DFT results

At the DFT (PBEsol) level, Y2AlSi2 (yttrium aluminum silicide) (space group Immm) shows a resistivity ρ at 300 K of 25.2 μΩ·cm.
At the hybrid DFT (HSE06) level, RhSeCl (space group P6_3mc) shows a computed minimum vertical gap between the valence and conduction bands of 2.57 eV.
According to hybrid DFT (HSE06), BaAu2S2 (space group I41/amd) has a computed minimum vertical gap between the valence and conduction bands of 2.49 eV. Experimentally, it has an optical gap of 2.49 eV (at an unstated temperature).
According to hybrid DFT (HSE06), lithium tetrahydrogallate (LiGaH4) (space group I4_1/a) has a computed minimum vertical gap between the valence and conduction bands of 4.88 eV.
At the DFT (r2SCAN) level, 1T-TaSe2 (space group P-3m1) shows a degree of current spin polarization (negative when minority-spin dominated) of 0.0 %, a ħω_p (minimum over directions) of 2.61 eV, a highest Drude plasma frequency along any direction of 5.21 eV, a product of bulk resistivity and electron mean free path of 14.8 10⁻¹⁶ Ω m², a ρλ along the best axis of 11.5 10⁻¹⁶ Ω m² and a resistivity scaling figure of merit ρ0 × λ (worst axis) of 34.3 10⁻¹⁶ Ω m².
At the DFT (r2SCAN) level, RbSr3BiO6 (rubidium strontium bismuth oxide) (space group R-3c) shows a computed minimum vertical gap between the valence and conduction bands of 2.15 eV.
At the DFT (r2SCAN) level, rhodium monohydride (RhH) (space group F-43m) shows a net magnetic moment μ of 0.33 Bohr magnetons per atom.
According to r²SCAN+rVV10, NaGe2H2(OH) (space group R-3m) has an electron density-of-states effective mass of 0.25 m_e, an electron effective mass in the lightest direction of 0.07 m_e, a largest principal value of the conduction-band effective mass tensor of 17.59 m_e, an energy separation to the next conduction band at the CBM of 0.16 eV, a m*_DOS,h of 1.49 m_e and a minimum eigenvalue of the hole effective-mass tensor of 0.29 m_e.
At the DFT (r2SCAN) level, LuScS3 (lutetium scandium sulfide) (space group Pmmn) shows a ρ_calc of 4.58 g/cm3, an E_hull (compound itself excluded from the hull) of 18 meV per atom and a crystal binding energy relative to isolated atoms of 5.69 eV per atom.
According to DFT (r2SCAN), B1 silver monobromide has a high-frequency dielectric constant of 5.32. When it is measured, the electronic permittivity is 4.62 (NaCl type).
At the DFT (r2SCAN) level, Ba2Cd (space group I4/mcm) shows a computed bandgap of 0.00 eV.
At the DFT (r2SCAN) level, strontium digallide (SrGa2) (space group P6/mmm) shows a V/N of 25.6 Å^3/atom.
According to hybrid DFT (HSE06), Sr3Ga2As4 (space group C2/c) has a computed bandgap of 1.35 eV.
At the r²SCAN+rVV10 level, wolframite-type indium orthovanadate (space group P2/c) (spin-restricted) shows a heat of formation of -2.28 eV per atom.
At the DFT (r2SCAN) level, MgRuGe (space group P4/nmm) shows a heat of formation of -0.37 eV per atom.
At the r²SCAN+rVV10 level, β-LiAsSe2 shows a V/N of 21.9 Å^3/atom. Experimentally, LiAsSe2 (Cc) has a volume of 21.74 Å³/atom (100 K, diffraction).